DFT-PBEsol gives Sr5In (R32) a Drude plasma energy (mean over directions) of 1.827 eV, a Drude plasma energy (in the basal plane) of 1.658 eV, a Drude plasma energy (along c) of 2.125 eV, a resistivity times mean free path, ρλ (mean over directions) of 28.75 10⁻¹⁶ Ω m², a resistivity times mean free path, ρλ (in the basal plane) of 36.27 10⁻¹⁶ Ω m² and a resistivity times mean free path, ρλ (along c) of 20.32 10⁻¹⁶ Ω m².

PBEsol+SOC predicts that tetragonal Hf4NiCu (P4/mmm) has a density of states within about 0.2 eV of the Fermi level of 0.637 states/eV per atom.

DFT (LDA) predicts that trigonal CsGeSbBr6 (P312) has a calculated band gap of 2.62 eV.

r²SCAN+D3(BJ) predicts that trigonal Pd2Ga3 (P-3m1) has a volume of 15.9 Å³ per atom.

DFT-PBEsol predicts that tetragonal BeZn4Se5 (I-4m2) has a hole mass (harmonic mean over directions) of 0.269 m_e, a shear modulus (Hill average) of 32.05 GPa, a Young's modulus (Hill average) of 83.06 GPa, an elastic constant C11 of 117.0 GPa and an elastic constant C12 of 31.35 GPa.

MACE-MPA-0 (machine-learned potential) gives BP (R-3m) a volume of 11.5 Å³ per atom. Experiment gives BP (F-43m) a volume of 11.77 Å³/atom (diffraction).

r²SCAN+D3(BJ) predicts that monoclinic ordered MgScMo0.5W0.5O4 (C2/m) (remark: not the ground state; doubtful: the cells may be in different spin or electronic states, so their differences needn't come from the stated change) has an energy of formation of -2.79 eV per atom.

PET-OMat-S (machine-learned potential) gives chalcopyrite CuBS2 (+2% biaxial strain in the (110) plane) a volume of 14.6 Å³ per atom.